DFT results

We ran r²SCAN on Sr2AsBr [R-3m] and found that its calculated energy band gap is 1.77 eV.
When Ti₂SiGe [P2/m, #10] is calculated with PBEsol+DMFT, the calculated energy band gap is 0.00 eV.
We ran GW (G₀W₀@r2SCAN) on K₄Na₂Li₂Te₃Se [Fmm2, #42] and found that its calculated energy band gap is 3.91 eV.
We ran DD-PBE0 on AsTeBr [P6₃mc, #186] and found that its calculated energy band gap is 1.15 eV.
We ran HSE06 on Co₂Ir₂Sb₄TeSe₃ [P1, #1] and found that its calculated energy band gap is 1.20 eV.
When Sr₂NF [R-3m, #166] is calculated with HSE06, the calculated energy band gap is 2.58 eV.
We ran PBEsol on Al₄GaN₅ [Immm, #71] and found that its calculated energy band gap is 3.03 eV.
We ran LDA on In₂PbI₆ [R3, #146] and found that its calculated energy band gap is 0.88 eV.
We ran PBEsol on Li3Sc3Ag3AlGa2 [Imm2] (remark: doubtful: the gap is so narrow that the bands may be crossed or inverted) and found that its calculated energy band gap is 0.05 eV.
When AlGa3N4 [Pmm2] is calculated with DD-r2SCANH, the calculated energy band gap is 4.17 eV. As measured, Al0.25Ga0.75N (alloy) has an optical gap of 4.2 eV (film, nanostructure, 10 K, approximate absorption edge, waveguide layer in GaN quantum dot heterostructure, photoluminescence excitation).
We ran HSE06+D3 on AlGaS₂F₂ [Pm, #6] and found that its calculated energy band gap is 5.00 eV.
When Cs₂BaCd₂O₄ [C2/m, #12] is calculated with HSE06, the calculated energy band gap is 2.80 eV.
We ran MS0 on Ca₂CuO₃ [Immm, #71] ((100) biaxial strain, ε = +2%) and found that its calculated energy band gap is 0.00 eV. In the lab, unstrained Ca2CuO3 (Immm) shows a band gap of 1.7 eV (electron spectroscopy).
When MgSe2 [Pnnm] is calculated with HSE06, the calculated energy band gap is 2.05 eV.
When NaCuSe [Cmcm] (at 8 GPa) is calculated with DD-PBE0, the calculated energy band gap is 2.18 eV.
We ran LDA on Ta8AlGaGe2 [P422] (-1.2% biaxial strain in the (001) plane) and found that its calculated energy band gap is 0.00 eV.
When Sr₃Hf₂PbO₉ [P-3m1, #164] is calculated with LDA, the calculated energy band gap is 3.51 eV.
When TiNb₂TaC₃ [R3m, #160] is calculated with r²SCAN, the calculated energy band gap is 0.00 eV.
When Al3InS6 [Cm] (+3% biaxial strain in the (001) plane, other dimensions held) is calculated with CAM-B3LYP, the calculated energy band gap is 6.31 eV.
When In₅P₃Sb₂ [R3m, #160] is calculated with PBEsol, the calculated energy band gap is 0.00 eV.
We ran HSE06+D3(BJ) on InHAt₂ [P6₃/mmc, #194] and found that its calculated energy band gap is 0.00 eV.
We ran DSH on CsLiZnSe₂ [I-4m2, #119] and found that its calculated energy band gap is 3.91 eV.
When SrRhGa₃ [I4mm, #107] is calculated with PBEsol+DMFT, the calculated energy band gap is 0.00 eV.
When Ag₂Ga₂S₃Te [C2, #5] (+3% (001) biaxial strain, out-of-plane dimension fixed) is calculated with TASK, the calculated energy band gap is 1.84 eV.